DFT results

Formula & Space group & Case & Theory & Result & measured \\
\hline
PtNi3SiGe3 & Pm & +3% shear strain between [100] and [010] & PBE & average nearest-neighbor distance 2.368 Å; smallest first-neighbour distance of silicon 2.321 Å; maximum first-shell Si–neighbour separation r_max 2.854 Å & - \\
B2 NiAl & Pm-3m & - & PET-OMAD-S (machine-learned potential) & polycrystalline P-wave velocity 6.257 km/s; transverse elastic wave velocity in the polycrystal 3.178 km/s; θ_D from the mean sound velocity 466.7 K & - \\
MoReS4 & - & sheet & r2SCAN & workfunction 4.48 eV & - \\
galena (lead monosulfide) & Fm-3m, #225 & [001] axis strained uniaxially by -1.2% & PET-OMat-S (machine-learned potential) & average volume per atom 26.8 Å^3/atom & unstrained PbS (Fm-3m): volume 25.98 Å³/atom (200 K, diffraction) \\